Simulation summary

IrPt2Ni5Si8 (space group Pm), -1.2% biaxial strain in the (001) plane by PET-MAD-S 1.6 (machine-learned potential) => atomic volume 12.8 Å^3/atom
η-AuSn4 (space group Ccce), +1.5% (010) biaxial strain by PET-MAD-S 1.6 (machine-learned potential) => atomic volume 25.9 Å^3/atom [experimental value: unstrained AuSn4 (Aea2): volume 24.84 Å³/atom (diffraction)]